Calculated properties

1. Cu4MnSi2S7 (C2, no. 5): evGW@r²SCAN calculated band gap 2.59 eV
2. Sr2Cu2MgO2Se2 (I4/mmm, no. 139): GAM volume 18.1 Å³/atom
3. Sr (Im-3m): PET-OMat-S (machine-learned potential) volume 53.8 Å³/atom [experiment: Sr (Fm-3m): volume 56.32 Å³/atom (diffraction)]
4. MnCo2InN (P4/mmm), +0.8% uniaxial strain along [001]: r²SCAN density of states within about 0.2 eV of the Fermi level 0.461 states/eV per atom, spin polarisation near the Fermi level -53.73 %, largest spin moment on one atom 3.348 μB
5. cubic SrVO3: r²SCAN+rVV10 magnetic moment 0.20 μB/atom
6. Be2Zn5S7 (R3m, no. 160): r²SCAN+rVV10 formation energy -1.06 eV/atom
7. Co4Ag3 (I4/mmm, no. 139): r²SCAN magnetic moment 1.03 μB/atom
8. Co3CuAg4 (P4/mmm): GGA-PBEsol density of states within about 0.2 eV of the Fermi level 1.029 states/eV per atom, spin polarisation near the Fermi level -72.84 %, largest spin moment on one atom 1.763 μB
9. Li6MoO6 (R-3, no. 148): PET-MAD-S 1.6 (machine-learned potential) elastic constant C44 57.96 GPa, Poisson's ratio (Hill average) 0.242, longitudinal speed of sound in a polycrystal 6.543 km/s, transverse speed of sound in a polycrystal 3.817 km/s, elastic Debye temperature 599.4 K
10. MoTi4N5 (I4/mmm, no. 139): LDA+SOC density of states within about 0.2 eV of the Fermi level 0.444 states/eV per atom
11. Li3PSe4 (I-42m, no. 121): PET-OMAD-S (machine-learned potential) formation energy -0.75 eV/atom
12. Cs2NaMnH6 (P-3m1, no. 164), parallel magnetic moments: CAM-B3LYP magnetic moment 0.20 μB/atom
13. CsCu2P (I41/amd, no. 141), 2 GPa: GLLB-SC (remark: doubtful) hole mass (harmonic mean over directions) 0.861 m_e
14. LaYMn4Si4 (Cmmm, no. 65): GGA-PBEsol density of states within about 0.2 eV of the Fermi level 0.559 states/eV per atom, spin polarisation near the Fermi level -9.89 %, shear modulus (Hill average) 72.19 GPa, Young's modulus (Hill average) 183.2 GPa, largest spin moment on one atom 1.775 μB, Poisson's ratio (Hill average) 0.269
15. CdGa4S7 (C2/c): MACE-MPA-0 (machine-learned potential) volume 23.7 Å³/atom
16. VSn4Te10 (P-3m1, no. 164): r²SCAN+D3(BJ) (remark: doubtful: it relaxed to a cell whose proportions differ from the given one's by over 8%) density of states within about 0.4 eV of the Fermi level 0.516 states/eV per atom, spin polarisation near the Fermi level 26.88 %, largest spin moment on one atom 2.047 μB
17. CaFeNiSi2 (C2, no. 5): HSE (remark: doubtful: it includes the strain energy of another functional's geometry) formation energy -0.28 eV/atom
18. MoP (P63/mmc, no. 194): GGA-PBEsol (remark: without LO-TO splitting) highest zone-center phonon 463 cm-1 [experiment: MoP (P-6m2): highest zone-centre phonon 409 cm⁻¹ (single crystal, Raman at room temperature)]
19. NaLiRaSnTe4 (I-4): M06-2X onset of strong absorption (10 per μm) 4.963 eV, reflectance at 589 nm 14.04 %, refractive index at 589 nm 2.199, extinction coefficient at 589 nm 0.000, refractive index at 193 nm 3.149, extinction coefficient at 193 nm 0.804
20. SmAgGe (Cmc21, no. 36): GGA-PBEsol density of states within about 0.4 eV of the Fermi level 2.652 states/eV per atom, largest spin moment on one atom 5.537 μB
21. PbLaN (P4/nmm, no. 129): optB88-vdW lowest optical phonon at the zone centre (negative if imaginary) 36.02 cm⁻¹
22. WSe2 (P-6m2, no. 187): GFN1-xTB (tight binding) (remark: doubtful: it relaxed to a cell whose proportions differ from the given one's by over 8%) electron effective mass 0.61 m_e
23. MnPb4 (Fmmm, no. 69), biaxial ε_∥ = +2%, (001) plane: GGA-PBEsol (remark: not the ground state) largest spin moment on one atom 3.476 μB, energy relative to the unstrained cell 7.300 meV/atom, mean in-plane stress, positive in tension 2.056 GPa
24. Cd5OTe4 (I-4m2), -2.4% uniaxial strain along [001]: r²SCAN volume 29.9 Å³/atom
25. NbSn2S3Te2Se (Cm, no. 8): MS0 (remark: doubtful) density of states within about 0.2 eV of the Fermi level 0.347 states/eV per atom
26. PdLi8 (I4/mmm, no. 139): MACE-MPA-0 (machine-learned potential) elastic constant C44 16.23 GPa, Poisson's ratio (Hill average) 0.325, longitudinal speed of sound in a polycrystal 4.536 km/s, transverse speed of sound in a polycrystal 2.311 km/s, elastic Debye temperature 297.8 K
27. ErNiAs (F-43m, no. 216): PET-OMat-S (machine-learned potential) longitudinal speed of sound in a polycrystal 4.685 km/s, transverse speed of sound in a polycrystal 2.668 km/s, elastic Debye temperature 334.1 K
28. Fe2CoAl2Ga2 (Fmmm, no. 69), biaxial ε_∥ = -1.5%, (001) plane: GGA-PBEsol volume 12.7 Å³/atom
29. SnTe3 (P4/nmm, no. 129): GGA-PBEsol volume 31.0 Å³/atom
30. MgBi2O6 (P-421m): B1WC (remark: doubtful) calculated smallest direct gap 0.334 eV [experiment: MgBi2O6 (P42/mnm): optical gap 1.8 eV (diffuse reflectance)]
31. PdAgZnAl (P-43m): r²SCAN calculated band gap 0.00 eV
32. Cs2MnBr4 (I4/mmm, no. 139): PBEsol+SOC (remark: not the ground state) largest spin moment on one atom 4.433 μB, largest orbital moment on one atom, in size 0.008 μB